Simulation summary

[DFT-HSE06] Sc4SbTe3 (space group #139), (100) surface plane, 11.6 Å slab (remark: doubtful: it includes the strain energy of another functional's geometry): surface energy = 0.32 J/m^2
[PBEsol+SOC] CsCl-type CoGa: mean density of states in a window of roughly ±0.4 eV centred on E_F = 0.628 states/eV per atom
[DFT-r2SCAN] HfTaVC2 (space group R3m), (11-20) surface, 4.7 Å film: computed band gap = 0.00 eV
[DFT-PBEsol] Fe5Ir (space group #65), (100) surface plane, 4.0 Å slab: WF = 4.90 eV
[DFT-HSE06] In3Ga2As4Sb (space group Cm), neutral F interstitial, 30-atom cell: computed largest spacing between adjacent energy levels near the Fermi level = 0.228 eV, computed highest occupied to lowest unoccupied eigenvalue gap = 0.000 eV
[MS-B86bl] MgZrSb (space group #139), (001) surface plane, 7.4 Å slab: mean density of states in a window of roughly ±0.2 eV centred on E_F = 0.530 states/eV per atom
[r2SCAN+D3(BJ)-ATM] FrLiMgTe2 (space group #119), (100) surface plane, 13.9 Å slab: electron affinity = 2.49 eV
[HSE06+D3] CuC4NH3I (space group #2): unit-cell parameter a = 4.310 angstrom, unit cell dimension b = 7.719 angstrom, unit cell dimension c = 9.000 angstrom, calculated density = 3.218 g/cm³, nearest-neighbor distance averaged over all atoms = 1.385 angstrom, average interlayer spacing = 6.812 angstrom; vs observed: a = 4.311, b = 7.751, c = 9.098 Å (single crystal, 294 K, single-crystal X-ray diffraction, on the paper's own axes)
[DFT-HSE06] ordered Sn0.25Ge0.75O2 (space group #5), antimony replacing germanium (site 2 of 2), 1 out of 6: computed largest spacing between adjacent energy levels near the Fermi level = 2.049 eV, computed highest occupied to lowest unoccupied eigenvalue gap = 1.452 eV, M_tot per cell = 1 μB, largest atomic spin magnetic moment = 0.237 μB
[optB88-vdW] AuBi, (001) thin film, about 12 Å thick, with silver in place of the outermost gold: WF = 4.56 eV
[DFT-HSE06] LaAuS2 (space group #12), (010) surface plane, 11.5 Å slab: ionization potential (IP) = 5.56 eV
[DFT-r2SCAN] SrRh2O6 (space group #162): mean density of states in a window of roughly ±0.4 eV centred on E_F = 0.416 states/eV per atom, spin polarization near the Fermi level = -58.29 %, largest atomic spin magnetic moment = 0.919 μB